Calculated properties

Calculations on Ga₄Te₃Se₃ [P1, #1] (at 6 GPa) with HSE06 yield a theoretical electronic band gap of 1.72 eV. Measurements on CrS (C2/c) find an ordered moment of 3.4 μB (for Cr, 77 K). Calculations on chromium(II) sulfide [P6₃/mmc, #194] with HSEsol (remark: not the ground state) yield an average DOS within approximately ±0.2 eV of the Fermi level of 0.263 states/eV per atom, a spin polarisation near the Fermi level of 98.62 % and a largest local magnetic moment (spin contribution) of 3.772 μB. With r²SCAN, we obtain for CuPdZrMg [F4̄3m, #216] a density ρ of 7.074 g cm⁻³, a mean nearest-neighbor separation of 2.792 Å, a lattice parameter a of 6.448 Å and an average of the 8 shortest interatomic distances from the Cu site of 2.792 Å. In the lab, GaAl2N3 (alloy, P63mc) shows a band gap of 4.87 eV (film, optical transmittance and reflectance). With HSE06, we obtain for GaAl2N3 [P63mc] (at 4 GPa) a theoretical electronic band gap of 4.74 eV. With HISS, we obtain for ZrSi₂CGe₂ [Imm2, #44] (-1.5% biaxial strain in the (100) plane) a volume per atom of 18.3 Å³/atom. With r²SCAN, we obtain for Zn₂Cd₃PbSe₆ [Cm, #8] a m_e* of 0.29 m_0. With PET-OMat-S (machine-learned potential), we obtain for AgNi2Ga [P4/mmm] a Voigt–Reuss–Hill shear modulus of 60.46 GPa, a VRH Young's modulus of 159.0 GPa, an elastic stiffness constant C11 of 214.7 GPa, an elastic stiffness constant C12 of 90.49 GPa, an elastic stiffness constant C13 of 123.6 GPa and an elastic stiffness constant C33 of 186.0 GPa. With rigid-ion Morse (force field), we obtain for Sr2MnO3 [Immm] (-0.5% uniaxial strain along [010]) (remark: doubtful: it relaxed to a cell whose proportions differ from the given one's by over 8%) a frequency of the lowest Γ-point optical mode (negative values denote imaginary frequencies) of -69.91 cm^-1. With r²SCAN, we obtain for CoNi3Mn4 [Im-3m] a formation energy per atom of -0.31 eV atom⁻¹. Experimentally, SiC (R3m) at ambient pressure has a volume of 10.35 Å³/atom (diffraction). Calculations on silicon carbide [I2₁2₁2₁, #24] (at 15 GPa) with vdW-DF2 yield a volume per atom of 10.7 Å³/atom. With PET-OMAD-S (machine-learned potential), we obtain for GaAlAsBi [Pmc21] an incompressibility of 50 GPa. Calculations on BiSb₃Te₆ [R3m, #160] with r²SCAN+rVV10 yield a frequency of the lowest Γ-point optical mode (negative values denote imaginary frequencies) of 16.05 cm^-1. Calculations on NbScCa₂O₆ [Fm3̄m, #225] with LDA (remark: doubtful: it includes the strain energy of another functional's geometry) yield a formation energy per atom of -3.48 eV atom⁻¹. In experiments on unstrained AgInTe2 (chalcopyrite, I-42d), the density is 6.12 g/cm³ (X-ray). With r²SCAN, we obtain for silver indium telluride [I4̄2m, #121] (-0.5% biaxial strain in the (110) plane) a lattice parameter a of 6.348 Å, a unit-cell parameter c of 13.80 Å, a density ρ of 5.707 g cm⁻³, a mean nearest-neighbor separation of 2.682 Å, a shortest In–neighbor distance in the first coordination shell of 2.854 Å and a longest In–neighbour distance in the first coordination sphere of 2.859 Å. Calculations on ZrSSe [P2₁/m, #11] with PET-OMAD-S+D3(BJ) (machine-learned potential) yield a formation energy per atom of -1.51 eV atom⁻¹. With r²SCAN, we obtain for InNaSe₂ [I4̄2d, #122] a theoretical direct gap E_g,dir of 1.956 eV. With HSE06+D3(BJ), we obtain for Zr₃S₂ [I4/mmm, #139] a theoretical electronic band gap of 0.00 eV. With HSE06, we obtain for V2Al3 [C2/m] an average DOS within approximately ±0.2 eV of the Fermi level of 0.224 states/eV per atom, a Voigt–Reuss–Hill shear modulus of 100.8 GPa, a VRH Young's modulus of 244.3 GPa, a ν_VRH of 0.211, a v_L (polycrystal) of 8.039 km s⁻¹ and a polycrystalline shear wave velocity of 4.864 km s⁻¹. With HSE06, we obtain for Al₂InNP₂ [P3m1, #156] (at 8 GPa) a theoretical direct gap E_g,dir of 1.070 eV. Calculations on PtWS₂Se₂ [C2/m, #12] with vdW-DF-cx yield an average DOS within approximately ±0.4 eV of the Fermi level of 0.370 states/eV per atom. With r²SCAN, we obtain for Al₃PAs₂ [P3m1, #156] (+0.8% biaxial strain in the (0001) plane) a lattice parameter a of 3.997 Å, a unit-cell parameter c of 9.676 Å, a density ρ of 3.248 g cm⁻³, a mean nearest-neighbor separation of 2.420 Å, a shortest As–neighbor distance in the first coordination shell of 2.451 Å and a longest As–neighbour distance in the first coordination sphere of 2.458 Å. With HSE06, we obtain for CdAgCsO₂ [C2/m, #12] (remark: doubtful: it includes the strain energy of another functional's geometry) a formation energy per atom of -0.67 eV atom⁻¹. With LDA, we obtain for Y2In2S [R-3m] (+2% biaxial strain in the (0001) plane, other dimensions held) an average DOS within approximately ±0.2 eV of the Fermi level of 0.659 states/eV per atom. With HISS, we obtain for AlWO₄ [Cmmm, #65] a frequency of the lowest Γ-point optical mode (negative values denote imaginary frequencies) of 172.3 cm^-1.